First-principles data

formula, space group, case, method, remark, result, lab value
Pt-Au compound Pt3Au, Pm-3m, -, PBE, -, energy of formation 0.1 eV/atom, -
Sr-Ga compound SrGa3, Pm-3m, -, PBEsol, -, energy of formation -0.2 eV/atom, -
gallium aluminum nitride GaAlN2, R3m, -, HSE06@PBE, -, calculated band gap 3.8 eV, -
Al3P2As, Cm, -, PBEsol, -, calculated band gap 1.3 eV, -
SbNbSe4, Cmmm, keeping the SbNbS4 lattice, PBEsol, -, density of states within about 0.2 eV of the Fermi level 0.482 states/eV per atom, -
Co-Au-Cu compound CoAuCu, P3m1, -, r2SCAN, -, density of states within about 0.4 eV of the Fermi level 0.595 states/eV per atom; largest spin moment on one atom 2.054 μB, -
Cs2FBr, R-3m, on the lattice of Cs2FCl, PBE, -, mean distance to the nearest neighbour 3.197 Å; mean distance from the Br site to its 6 nearest neighbours 3.522 Å, -
Fe4S3Te, P4mm, -, LDA, -, net moment 0.0 μB/atom, -
lead hafnium titanium oxide Pb2HfTiO6, Pmm2, -, PBEsol, without LO-TO splitting, top optical phonon 725 cm-1, -
HfGe3O8, I4/mmm, keeping the HfZr3O8 lattice, r2SCAN, doubtful, density of states within about 0.4 eV of the Fermi level 0.058 states/eV per atom, -
stannite Cu2MnSnS4, I-42m, -, PBE, -, energy of formation -0.5 eV/atom, -
potassium tungsten oxide K2W3O9, P-3m1, uniaxially strained by -1.5% along [11-20], PBEsol, -, mean transverse strain 0.439 %, -
MoCoAl2, P4/mmm, -, r2SCAN, -, density of states within about 0.2 eV of the Fermi level 0.556 states/eV per atom; mean Fermi velocity 4.299 10⁵ m/s, -
SrGeO3, R32, at 20 GPa, MACE-MPA-0 (machine-learned potential), without LO-TO splitting, top optical phonon 805 cm-1, -
molybdenum telluride MoTe2, -, two-dimensional structure, PBEsol, -, lowest optical phonon at the zone centre (negative if imaginary) 118.3 cm⁻¹, -
tetragonal TiBaO3, -, -, PET-OMAD-S (machine-learned potential), -, volume 13 Å³/atom, volume = 12.86 Å³/atom (diffraction)